formula & symmetry & theory & result & observed \\
\hline
Ag & - & DFT (LDA) & elastic modulus C44 62.67 GPa; νH 0.376; longitudinal sound velocity vl (polycrystalline) 4.077 km/s; polycrystalline shear wave velocity 1.818 km/s; elastic-constant Debye temperature TD 242.1 K & C44 45.4 GPa (fcc, single crystal, 298 K, adiabatic), Poisson's ratio 0.37 (fcc, 298 K), longitudinal speed of sound 3.686 km/s (298 K), transverse speed of sound 1.59 km/s (293 K, isotropic solid), Debye temperature 215 K (fcc) \\
tetragonal InPS4 & I-4 & PET-OMAD-S+D3(BJ) (machine-learned potential) & V/N 22.2 A^3/atom & volume 23.87 Å³/atom (diffraction) \\